Computed values

monoclinic SrPb₂Se₃ [C2/m] by HSE06 hybrid DFT -> volume 30.0 Å³/atom
BaSr2Au6 [P6/mmm] by r2SCAN meta-GGA -> volume 26.4 Å³/atom
rhombohedral Sc₃VO₆ [R3] by r2SCAN meta-GGA -> volume 11.3 Å³/atom
trigonal SrCa₂O₃ [P3̄m1] by r2SCAN meta-GGA -> volume 15.0 Å³/atom
monoclinic K₂ThAu₂Te₄ [C2/m] by HSE06 hybrid DFT -> volume 35.1 Å³/atom
orthorhombic B₄AlP₃As₂ [Imm2] by BEEF-vdW -> volume 14.3 Å³/atom
orthorhombic TaNi₂Si₂ [Fmmm] by HSE06 hybrid DFT -> volume 12.6 Å³/atom
LaIrRhAs2 [P4/nmm] by r2SCAN meta-GGA -> volume 18.7 Å³/atom
monoclinic W₂NiP₃ [C2/m] by r2SCAN meta-GGA -> volume 14.0 Å³/atom
monoclinic Cr₂MnZnF₈ [C2/m] by DFT (PBEsol) (remark: not the ground state) -> volume 12.5 Å³/atom
tetragonal La₄PdZn [P4/mcc] by PET-OMAD-S (machine-learned potential) -> volume 28.7 Å³/atom
orthorhombic WMn₂Si [Cmmm] by HSE06 hybrid DFT -> volume 11.8 Å³/atom
tetragonal Pt₅Zn [P4/mmm] by r2SCAN+SOC -> volume 14.9 Å³/atom
monoclinic Zn₂Si₂PSb₃ [C2] by PET-MAD-S 1.6+D3(BJ) (machine-learned potential) -> volume 24.6 Å³/atom
LaCoO3 [Pnma] by r2SCAN meta-GGA -> volume 11.0 Å³/atom; vs expt.: LaCoO3 (Pm-3m): volume = 11.15 Å³/atom (diffraction)
hexagonal SrCaGe [P6̄2m] by r2SCAN meta-GGA -> volume 30.6 Å³/atom; vs expt.: SrCaGe (Pnma): volume = 30.77 Å³/atom (diffraction)
TmPtP [P-6m2] by PET-OMat-S (machine-learned potential) -> volume 18.6 Å³/atom
monoclinic InAu₅Sb₂ [P2₁/m] by r2SCAN meta-GGA -> volume 22.1 Å³/atom
Fe3CoNi3 [R3m] by MACE-MPA-0 (machine-learned potential) -> volume 11.4 Å³/atom
monoclinic Zr₂IrZn [P2₁/m] by r2SCAN meta-GGA -> volume 18.7 Å³/atom
orthorhombic SrCuGe₃ [Fmm2] by r2SCAN meta-GGA -> volume 20.0 Å³/atom
orthorhombic Pd₄Au [Immm] by SevenNet-0 (machine-learned potential) -> volume 16.0 Å³/atom
Nb3In [Pm-3n] by MS-B86bl -> volume 18.6 Å³/atom; vs expt.: volume = 18.64 Å³/atom (diffraction)
CdI2-type hafnium diselenide by optPBE-vdW -> volume 26.3 Å³/atom
tetragonal BaPtAl₆ [P4/mmm] by PET-MAD-S 1.6 (machine-learned potential) -> volume 20.7 Å³/atom
orthorhombic Pt₃Si by PET-OMAD-S (machine-learned potential) -> volume 14.6 Å³/atom
tetragonal Lu₅ScAl₂N [I4mm] by r2SCAN+SOC -> volume 21.6 Å³/atom
monoclinic ordered Si₀.₅Ge₀.₃Sn₀.₂ [Cm] by r2SCAN meta-GGA -> volume 23.4 Å³/atom
post-perovskite calcium ruthenium trioxide by optB88-vdW -> volume 11.3 Å³/atom; vs expt.: CaRuO3 (Pnma): volume = 11.29 Å³/atom (diffraction)
monoclinic ordered CdS₀.₂Se₀.₈ [C2/m] by DFT (PBEsol) -> volume 21.9 Å³/atom
tetragonal Mg₄Pd₅Au [P4/mmm] by DFT (PBEsol) -> volume 15.6 Å³/atom
NaSr2Pb2B3N6 [Fmmm] by r2SCAN meta-GGA -> volume 15.4 Å³/atom